{"formula": "Mg2SnSiN4", "sg": "I-4", "case": "(100) surface, 9.4 Å film", "xc": "PBEsol", "surface energy [J/m²]": 2.9}
{"formula": "Sb2STe2", "sg": "R3m", "xc": "PBE", "remark": "doubtful", "mean electron mass [electron masses]": 0.11}
{"formula": "CsAlO₂", "sg": "Fd3̄m, No. 227", "xc": "BLYP", "theoretical widest gap near the Fermi level [eV]": 4.947, "theoretical gap between filled and empty levels [eV]": 4.947}
{"formula": "RuMo", "sg": "R-3m", "case": "(11-20) surface, 9.7 Å film", "xc": "PBE", "surface energy [J/m²]": 2.5}
{"formula": "Sc₄PdPtCd₂Zn₄", "sg": "Cm, No. 8", "xc": "PBEsol", "volume [Å³ per atom]": 17}
{"formula": "ordered CoGe₀.₅Si₀.₅", "sg": "C2/m, No. 12", "xc": "r2SCAN", "density of states within about 0.2 eV of the Fermi level [states/eV per atom]": 0.456}
{"formula": "ScBN2", "sg": "C2/m", "case": "(001) surface, 9.8 Å film", "xc": "PBE", "density of states within about 0.2 eV of the Fermi level [states/eV per atom]": 0.136}
{"formula": "SiO₂", "sg": "I4₁/amd, No. 141", "experiment": "SiO2 (P42/mnm): optical gap = 8.75 eV (single crystal, 290 K, optical absorption threshold)", "xc": "PBEsol", "theoretical smallest direct gap [eV]": 6.743}
{"formula": "MgCdAlGa₃O₈", "sg": "R3m, No. 160", "xc": "PBEsol", "density [g/cm³]": 5.516, "mean distance to the nearest neighbour [Å]": 1.971, "lattice constant a [Å]": 6.000, "lattice constant c [Å]": 14.51, "mean distance from Ga to its 6 nearest neighbours [Å]": 2.008, "mean distance from Al to its 6 nearest neighbours [Å]": 1.943}
{"formula": "Sn₃SSe₂(101̄0)", "sg": "P3̄m1, No. 164", "case": "7.2 Å thin film", "xc": "PBE", "electron affinity [eV]": 4.3}
{"formula": "GaAl5N6", "sg": "P3m1", "case": "neutral Al vacancy (site 1 of 5), 48-atom cell, from the pure elements", "xc": "PBEsol", "defect formation energy [eV]": 9.3}
{"formula": "WMoSi4", "sg": "Cmmm", "case": "(100) surface, 4.6 Å film", "xc": "PBEsol", "work function [eV]": 4.4}
{"formula": "NiCu2", "sg": "Fm-3m", "case": "(110) surface, 11.3 Å film", "xc": "r2SCAN", "mean distance to the nearest neighbour [Å]": 2.330, "distance between the film's outermost nuclei [Å]": 9.777, "shortest distance between two atoms [Å]": 2.314}
{"formula": "FeNiSi₂(100)", "sg": "P2₁, No. 4", "case": "4.5 Å thin film", "xc": "PBE", "remark": "doubtful", "surface energy [J/m²]": 1.5}
{"formula": "InSc₂GaO₆", "sg": "R3, No. 146", "xc": "PBEsol", "shear modulus (Hill average) [GPa]": 74.16, "Young's modulus (Hill average) [GPa]": 196.4, "elastic constant C11 [GPa]": 310.2, "elastic constant C12 [GPa]": 162.2, "elastic constant C13 [GPa]": 123.1, "elastic constant C33 [GPa]": 254.3}
{"formula": "w-BN(112̄0)", "case": "7.7 Å thin film", "xc": "PET-OMat-S (machine-learned potential)", "surface energy [J/m²]": 2.3}
{"formula": "BaSrZr₂O₆", "sg": "Amm2, No. 38", "xc": "MACE-MPA-0 (machine-learned potential)", "energy of formation [eV per atom]": -3.4}
{"formula": "ordered Mg₃Sb₀.₅As₁.₅", "sg": "Cm, No. 8", "case": "neutral vacancy on the magnesium sublattice (site 1 of 6), periodic cell with 30 atoms", "xc": "mBJ", "theoretical widest gap near the Fermi level [eV]": 1.305, "theoretical gap between filled and empty levels [eV]": 0.000}
{"formula": "HfO₂", "case": "(100) surface slab, t ≈ 12 Å, outermost O atoms replaced with Se", "xc": "r2SCAN", "ionization potential [eV]": 5.6}
{"formula": "GdCo4Ni", "sg": "Cmmm", "xc": "WC", "remark": "doubtful: it includes the strain energy of another functional's geometry", "energy of mixing from GdNi5 and GdCo5 in the P6/mmm structure [meV/atom]": 3.395}
{"formula": "CoFe(010)", "sg": "Cmmm, No. 65", "case": "10.0 Å thin film", "xc": "PBEsol", "mean distance to the nearest neighbour [Å]": 2.384, "distance between the film's outermost nuclei [Å]": 8.046, "shortest distance between two atoms [Å]": 2.344}
{"formula": "Fe3Ni2", "sg": "C2/m", "case": "(100) surface, 17.0 Å film", "xc": "AM05", "work function [eV]": 4.2}
{"formula": "wurtzite BeSe", "sg": "P63mc", "case": "(11-20) surface, 11.0 Å film", "xc": "PBE", "electron affinity [eV]": 2.9}
{"formula": "Cd2Zn3S5", "sg": "R3m", "case": "(11-20) surface, 3.9 Å film", "xc": "PBEsol+D3(BJ)", "electron affinity [eV]": 3.4}
{"formula": "Pt₃CuAl₄", "sg": "R3, No. 146", "case": "substitutional indium on the aluminum site (next to 1 Cu and 6 Pt), 1/16 substitution", "xc": "PET-MAD-S 1.6 (machine-learned potential)", "substitution energy [eV]": 1.5}
{"formula": "NiCu₅(110)", "sg": "P4/mmm, No. 123", "case": "3.6 Å thin film", "xc": "rSCAN", "remark": "doubtful: it includes the strain energy of another functional's geometry", "surface energy [J/m²]": 1.9}
{"formula": "RuCo₃Ni₂(110)", "sg": "Pmmm, No. 47", "case": "4.1 Å thin film", "xc": "PBEsol", "net moment [μB per atom]": 1.0}
{"formula": "pyrite-type IrS₂(001)", "case": "11.3 Å thin film", "xc": "PBE", "density of states within about 0.2 eV of the Fermi level [states/eV per atom]": 0.362}
{"formula": "LaBiOSe₂(101)", "sg": "P4/nmm, No. 129", "case": "7.9 Å thin film", "xc": "HSE06@PBE", "theoretical band gap [eV]": 0.8}
{"formula": "β-FeB", "sg": "Pnma", "case": "(001) surface, 7.9 Å film", "xc": "PBE", "net moment [μB per atom]": 0.9}
{"formula": "CrB₄(110)", "sg": "Immm, No. 71", "case": "7.2 Å thin film", "xc": "r2SCAN+rVV10", "remark": "doubtful", "density of states within about 0.2 eV of the Fermi level [states/eV per atom]": 0.366}
{"formula": "TaTiV2Si8", "sg": "C222", "xc": "PBEsol", "volume [Å³ per atom]": 13}